Computed values

Calculations on tetragonal Ba2Y2O5 (P4/mmm) with MS2 (remark: doubtful: it includes the strain energy of another functional's geometry) yield an energy of formation of -3.11 eV per atom.
Calculations on orthorhombic Na2PdS2 (Cmc21) with PET-OMat-S (machine-learned potential) yield a bulk modulus of 39 GPa.
With LDA, we obtain for a 2D slab of AuF (on the lattice of TlF) an electron affinity of 6.85 eV.
With v2-sregTM, we obtain for orthorhombic ordered RhAl1.5In1.5 (Pmc21) (at 4 GPa) a density of states within about 0.4 eV of the Fermi level of 0.351 states/eV per atom.
Calculations on A15 V3Sn (Pm-3n) (-1.2% uniaxial strain along [111]) with GGA-PBEsol yield a density of states within about 0.2 eV of the Fermi level of 1.585 states/eV per atom, an energy relative to the unstrained cell of -0.102 meV/atom and a uniaxial stress, positive in tension of -0.059 GPa.
Calculations on dreyerite (BiVO4) (+1.6% biaxial strain in the (100) plane) with r²SCAN yield a calculated band gap of 2.92 eV.
With GGA-PBEsol, we obtain for tetragonal Sc2CdGa2 (P4/mbm) a bulk modulus of 83 GPa.
With PET-OMat-S (machine-learned potential), we obtain for tetragonal Co2VSi2 (I4/mmm) (on the lattice of Co2ZrSi2) a bulk modulus of 117 GPa.
With BLYP, we obtain for Co3Al2 (R-3m) a net moment of 0.50 μB per atom.
Calculations on Co2Ag2GaSb (P-6m2) with GGA-PBEsol yield a volume of 14.7 Å³ per atom.
Calculations on Zr7C3N4 (R-3m) (-1% uniaxial strain along [11-20]) with r²SCAN yield a mean transverse strain of 0.215 %.
Calculations on orthorhombic TlGaO2 (Ima2) with MACE-MPA-0 (machine-learned potential) (remark: without LO-TO splitting) yield a top optical phonon of 698 cm⁻¹.
Calculations on orthorhombic Sc4SnSe3 (Cmmm) with GGA-PBEsol yield a volume of 20.9 Å³ per atom.
Calculations on rhombohedral Al4NPSb2 (R3m) with revTPSS yield a density of states within about 0.2 eV of the Fermi level of 0.130 states/eV per atom.
With HSE, we obtain for enargite-type Cu3PSe4 (+3% uniaxial strain along [100], other dimensions held) (remark: doubtful: the result may owe much to the strain of another method's geometry) a calculated band gap of 1.05 eV. Experiment gives unstrained Cu3PSe4 (Pmn21) a band gap of 1.35 eV (optical band gap).
Calculations on cubic Mn2CuIn (F-43m) with PBEsol+SOC yield a net moment of 0.07 μB per atom.
Calculations on monoclinic PdFe2Te4 (C2/m) with GGA-PBEsol yield a density of 8.404 g/cm³, a mean distance to the nearest neighbour of 2.578 Å, a lattice constant a of 13.03 Å, a lattice constant b of 3.880 Å, a lattice constant c of 6.485 Å and a β of the conventional cell of 118.6 °.
With HSE, we obtain for orthorhombic YZrNO2 (I212121) (at 8 GPa) a calculated smallest direct gap of 4.082 eV and a hole mass (harmonic mean over directions) of 1.010 m_e.
With PBEsol+D3(BJ)-ATM, we obtain for cubic Hg7Al (Fm-3m) (remark: without LO-TO splitting) a top optical phonon of 131 cm⁻¹.
With HSE, we obtain for BaHfSb2O8 (C2/m) (-1.5% biaxial strain in the (001) plane) a calculated smallest direct gap of 4.469 eV, an energy relative to the unstrained cell of 3.047 meV/atom and a mean in-plane stress, positive in tension of -1.548 GPa.
Calculations on ZnTe (P6422) (at 4 GPa) with GLLB-SC yield a mean electron mass of 0.23 electron masses. When ZnTe (phase not stated) at ambient pressure is measured, the electron mass is 0.122 m_e (3.5 K, cyclotron resonance).
Calculations on trigonal ordered Mg2SnS1.5Te1.5 (P3m1) with PET-MAD-S 1.6 (machine-learned potential) yield a bulk modulus of 54 GPa.
With r²SCAN, we obtain for La4PdO7 (C2/m) (-4.5% uniaxial strain along [100]) a volume of 15.3 Å³ per atom. Experimentally, unstrained La4PdO7 (C2/m) has a volume of 15.51 Å³/atom (diffraction).
Calculations on delafossite CuInO2 with MACE-MPA-0 (machine-learned potential) yield a lowest optical phonon at the zone centre (negative if imaginary) of 112.0 cm⁻¹.
With HSE, we obtain for tetragonal ordered Ba0.5Sr0.5Ca2PSb (I4mm) a volume of 36.8 Å³ per atom.
With DSH, we obtain for monoclinic C6H18SSi2 (C2/c) (at 2 GPa) a calculated smallest direct gap of 8.260 eV.
With rVV10, we obtain for monoclinic SnH7N3O3 (P21/c) a mean electron mass of 3.27 electron masses.
Calculations on Sr3Sb2O8 (R-3m) (-2% biaxial strain in the (0001) plane) with G0W0+BSE yield a binding energy of the lowest direct exciton of 0.831 eV and a refractive index at 589 nm with excitons of 1.870.
With HSE, we obtain for rhombohedral RbK2Cu3P2 (R-3m) a calculated band gap of 2.07 eV.
Calculations on orthorhombic BaPbTi2O6 (Pmm2) with r²SCAN yield an energy of formation of -3.02 eV per atom.
Calculations on hexagonal Zr2Te (P63/mmc) with LDA (VWN) yield a density of states within about 0.2 eV of the Fermi level of 0.478 states/eV per atom.
Calculations on tetragonal HgF (I4/mmm) with rev-vdW-DF2 yield a mean electron mass of 0.42 electron masses.